{"formula": "Nb2Ti2Fe3O12", "sg": "C2/m, #12", "xc": "GGA-PBE", "density [g/cc]": 4.95, "energy above the lowest-energy combination of other phases [meV atom⁻¹]": 123, "cohesive energy (E_coh) [eV per atom]": 6.21}
{"formula": "MoNbSr2O6", "sg": "I4/m, #87", "xc": "r2SCAN+U", "theoretical band-gap energy [eV]": 1.64}
{"formula": "InGdCl6", "sg": "R-3, #148", "xc": "r²SCAN", "bulk modulus K [GPa]": 23}
{"formula": "GeB4O8", "sg": "Ccce", "xc": "r2SCAN+rVV10", "magnetic moment [Bohr magnetons per atom]": 0.00}
{"formula": "Sc2NaI6", "sg": "P3, #143", "xc": "r2SCAN+rVV10", "density [g/cc]": 4.39, "energy above the lowest-energy combination of other phases [meV atom⁻¹]": -22, "cohesive energy (E_coh) [eV per atom]": 3.45}
{"formula": "VMnBiO5", "sg": "P-1, #2", "xc": "r2SCAN+rVV10", "atomic volume [A^3/atom]": 13.6}
{"formula": "CuLaBaTlO5", "sg": "P4/nmm, #129", "xc": "r²SCAN", "formation energy from the elements [eV per atom]": -2.08}
{"formula": "NbRbF6", "sg": "R-3, #148", "xc": "r²SCAN", "density [g/cc]": 3.75, "energy above the lowest-energy combination of other phases [meV atom⁻¹]": -53, "cohesive energy (E_coh) [eV per atom]": 4.97}
{"formula": "NaC2N3", "sg": "R32, #155", "xc": "r²SCAN", "atomic volume [A^3/atom]": 12.6, "observed": "NaC2N3 (P21/c): volume 12.49 Å³/atom (295 K, diffraction)"}
{"formula": "Pt2Ni3Ca", "sg": "P6/mmm, #191", "xc": "r²SCAN", "atomic volume [A^3/atom]": 15.4}
{"formula": "Pb2TiSnO6", "sg": "P4mm", "xc": "HSE", "atomic volume [A^3/atom]": 13.2}
{"formula": "Gd3KS5", "sg": "Cmcm, #63", "xc": "GGA-PBE", "atomic volume [A^3/atom]": 26.3}
{"formula": "LiCuMgF6", "sg": "P-31c", "xc": "r²SCAN", "formation energy from the elements [eV per atom]": -2.71}
{"formula": "AlInCu2S4", "sg": "I-42m, #121", "xc": "HSE", "atomic volume [A^3/atom]": 20.0}
{"formula": "CuCoC2O6", "sg": "P-1, #2", "xc": "r²SCAN", "formation energy from the elements [eV per atom]": -1.27}
{"formula": "Pb3Pd6Na5", "sg": "Cm, #8", "xc": "r²SCAN", "atomic volume [A^3/atom]": 21.3}